Calculated properties

r²SCAN+D3(BJ) run on trigonal Sn₄S₅Se₂Te [P3m1], under uniaxial strain of -0.75% in the [112̄0] direction finished: cell length a = 3.750 angstrom, unit cell dimension c = 24.55 angstrom, ρ_calc = 5.138 g/cm³, mean nearest-neighbour (NN) spacing = 2.631 angstrom, d_min(Sn–first shell) = 2.587 angstrom, largest Sn–ligand distance in the first coordination shell = 2.883 angstrom
HSE06 run on rhombohedral InGeP [R3m] finished: DOS within ~0.2 eV of EF = 0.266 states/eV per atom, mean magnitude of the group velocity on the Fermi surface = 8.772 10⁵ m/s
MS-B86bl run on orthorhombic Au₂Ag₃NiIn₂ [Amm2], constrained to the Au₂Cu₃NiIn₂ lattice finished: DOS within ~0.2 eV of EF = 0.326 states/eV per atom
PBEsol run on orthorhombic Cu₂BiScSe₄ [Amm2] finished: average volume per atom = 24.3 Å³ per atom
r2SCAN run on orthorhombic CrRu₂ZnGa [Pmmn] finished: net spin moment = 0.26 μB per atom
r²SCAN+D3(BJ) run on Hf3Se4Te2 [C2/m], at 1.5 GPa finished: average volume per atom = 26.0 Å³ per atom
PBEsol run on tetragonal Y₄AuZn [P4/mmm], under biaxial strain of +2.4% in the (001) plane finished: average volume per atom = 25.7 Å³ per atom
r2SCAN run on monoclinic La₄VP₂Se [P2/m] (remark: not the ground state) finished: heat of formation = -1.24 eV per atom
PBEsol run on hexagonal Zr₃Ti₃Sn₂Ga [P6̄2m] finished: lowest ω_opt(Γ) (< 0 if imaginary) = 106.4 cm-1
r2SCAN run on In₃GaTe₄, two-dimensional structure, uniaxial ε = -1.5% along the shortest lattice translation (remark: doubtful) finished: electron effective mass m* = 0.20 m0
rMS-RPBEl run on cubic NpN₂ [Fm3̄m] finished: net spin moment = 0.33 μB per atom
PET-OMAD-S (machine-learned potential) run on rhombohedral TiZr₃S₆Se₂ [R3̄m] finished: heat of formation = -1.45 eV per atom
r2SCAN run on La2RhIn4Si2 [I4/mmm] finished: elastic stiffness constant C33 = 154.3 GPa, elastic stiffness constant C44 = 41.25 GPa, Poisson's ratio (Voigt–Reuss–Hill average) = 0.255, longitudinal acoustic velocity (polycrystalline average) = 4.397 km/s, isotropic aggregate VS = 2.520 km/s, Debye characteristic temperature from elastic data = 289.1 K
r2SCAN run on tetragonal LuGaSn₂ [P4/nmm] finished: cell length a = 4.388 angstrom, unit cell dimension c = 9.481 angstrom, ρ_calc = 8.770 g/cm³, mean nearest-neighbour (NN) spacing = 3.026 angstrom
PBEsol run on orthorhombic Fr₃RbCu₄ [Pmmm], under biaxial strain of +0.5% in the (001) plane finished: computed electronic band gap = 0.00 eV
SevenNet-0 (machine-learned potential) run on tetragonal MoCu₂ [I4/mmm] finished: average volume per atom = 13.2 Å³ per atom
EAM (force field) run on Ag2AuCu5 [Amm2], at 15 GPa finished: average volume per atom = 12.6 Å³ per atom
HSE06 run on tetragonal BaCaTe₂ [P4/mmm] finished: average volume per atom = 38.6 Å³ per atom
PBEsol run on tetragonal Y₂Co₃RuGe₄ [P4̄m2] (remark: without LO-TO splitting) finished: highest Γ-point phonon frequency = 320 cm-1
r²SCAN-L run on orthorhombic Ta₂CoAg [Pmm2], constrained to the Mo₂CoAg lattice finished: DOS within ~0.2 eV of EF = 0.941 states/eV per atom, mean magnitude of the group velocity on the Fermi surface = 2.902 10⁵ m/s
TM run on Ga5InP4Sb2 [Pmm2] (remark: doubtful: it includes the strain energy of another functional's geometry) finished: heat of formation = -0.20 eV per atom
LDA run on α-PbO [P4/nmm], +2% uniaxial strain along [100] finished: average volume per atom = 19.0 Å³ per atom; vs experiment: unstrained PbO (P4/nmm): volume 19.83 Å³/atom (295 K, diffraction)
mBEEF run on CClN [Pmmn], at 1.5 GPa finished: electron effective mass m* = 0.92 m0
HSE06 run on KNa2YCl6 [R3] finished: average volume per atom = 28.8 Å³ per atom
PBEsol run on rhombohedral Eu₃Bi₂ [R3̄c] finished: computed electronic band gap = 0.00 eV
PBEsol run on rhombohedral Zn₃Ga₂Se₆ [R3], +2% biaxial strain in (101̄0), no Poisson relaxation finished: computed smallest valence-to-conduction band gap at the same k-point = 1.095 eV
HSE06 run on tetragonal ZnAl₂O₄ [P4̄2m] (remark: doubtful: it includes the strain energy of another functional's geometry) finished: heat of formation = -2.60 eV per atom; vs experiment: ZnAl2O4 (cubic, Fd-3m): formation enthalpy -2067 kJ/mol
PET-OMat-S (machine-learned potential) run on tetragonal Ti₂TaCu [I4/mmm] finished: heat of formation = 0.00 eV per atom
r²SCAN+rVV10 run on trigonal FeSi₂C₆P₆ [P3̄1m] finished: bulk modulus B0 = 36 GPa
EAM (force field) run on orthorhombic Ti₅Al₃ [Cmmm] finished: G_Hill = 22.73 GPa, E_Hill = 62.07 GPa, Poisson's ratio (Voigt–Reuss–Hill average) = 0.365, longitudinal acoustic velocity (polycrystalline average) = 5.326 km/s, isotropic aggregate VS = 2.454 km/s, Debye characteristic temperature from elastic data = 316.4 K
vdW-DF-C09 run on trigonal In₃N₂Sb [P31m], uniaxial strain ∥ [0001]: +2%, transverse dimensions constant finished: computed electronic band gap = 0.00 eV
PBEsol run on BeMnS2 [I-42d], at 1.5 GPa finished: threshold energy for strong absorption (10 per micrometer) = 1.837 eV, R at 589 nm = 35.82 %, index of refraction at 589 nm = 3.545, extinction coefficient k at 589 nm = 1.199, index of refraction at 193 nm = 2.243, extinction coefficient k at 193 nm = 1.115